Task: estimate the PET-OMat-S (machine-learned potential) result for La2Ir3CuAl4 in P-4m2.
Answer: frequency of the lowest Γ-point optical mode (negative values denote imaginary frequencies) 41.80 cm-1

Q: What does GAM give for Heusler NbCo2Al in Fm-3m (at 4 GPa)?
A: The density of states N(E) averaged over approximately E_F ± 0.2 eV is 0.250 states/eV per atom, the mean Fermi speed is 3.593 10⁵ m/s, the spin polarization ratio near the Fermi energy is 94.82 % and the max. atomic spin moment m_s is 1.136 μB.
Experiment gives NbCo2Al (Fm-3m) at ambient pressure an ordered moment of 0.67 μB (for Co).

Task: estimate the r²SCAN-L result for Al2Ga2Lu in I4/mmm, no. 139 (+1% (001) biaxial strain) (remark: doubtful).
Answer: E(ε) − E(0) 1.486 meV atom⁻¹

Task: estimate the DFT (LDA) result for AlIn2Mn5 in I4/mmm, no. 139.
Answer: calculated energy band gap 0.00 eV

Q: What does PET-OMat-S (machine-learned potential) give for PbSnMn in Ima2, no. 46 (remark: without LO-TO splitting)?
A: The top zone-centre optical mode is 191 cm-1.

Q: What does DFT-PBEsol give for NbCu3O4 in I-42m, no. 121 (remark: without LO-TO splitting)?
A: The top zone-centre optical mode is 682 cm-1.

Q: What does rSCAN give for MnCo2Ga3 in P4/mmm (at 4 GPa)?
A: The density of states N(E) averaged over approximately E_F ± 0.2 eV is 0.353 states/eV per atom, the spin polarization ratio near the Fermi energy is -5.31 % and the max. atomic spin moment m_s is 2.748 μB.

Task: estimate the PET-OMat-S (machine-learned potential) result for ZnRu4Ta3 in R-3m, no. 166.
Answer: V/N 15.4 Å³/atom

Task: estimate the DFT-PBEsol result for Mg2Zn3S2Te3 in R3m (-1% uniaxial strain along [1-100]).
Answer: V/N 25.9 Å³/atom

Q: What does PET-OMat-S (machine-learned potential) give for SnGe5S3Te3 in Cm, no. 8?
A: The bulk modulus B_0 is 28 GPa.

Task: estimate the rev-vdW-DF2 result for Pt3NiO8 in P-3m1, no. 164.
Answer: CBM effective mass 1.82 m_e

Task: estimate the DFT-PBEsol result for Zn2Sn4Pb2SeS7 in P1, no. 1.
Answer: calculated E_g (direct) 0.789 eV

Q: What does DFT-r2SCAN give for Al5RuCuCo2Pt in Cm, no. 8?
A: The V/N is 13.8 Å³/atom.

Q: What does DFT (LDA) give for V2WSi6 in C222 (+2% uniaxial strain along [001], other dimensions held)?
A: The calculated energy band gap is 0.00 eV.

Task: estimate the MS-PBEl result for AlCu2AgTe4 in I-42m, no. 121 (remark: doubtful: it includes the strain energy of another functional's geometry).
Answer: formation enthalpy -0.18 eV atom⁻¹

Q: What does PBE0 give for SnZrTiS6 in R-3, no. 148 (ordered R-3 structure with 100% unlike-atom pairs) (remark: doubtful: it includes the strain energy of another functional's geometry)?
A: The energy relative to the R3 ordering is -0.074 meV atom⁻¹.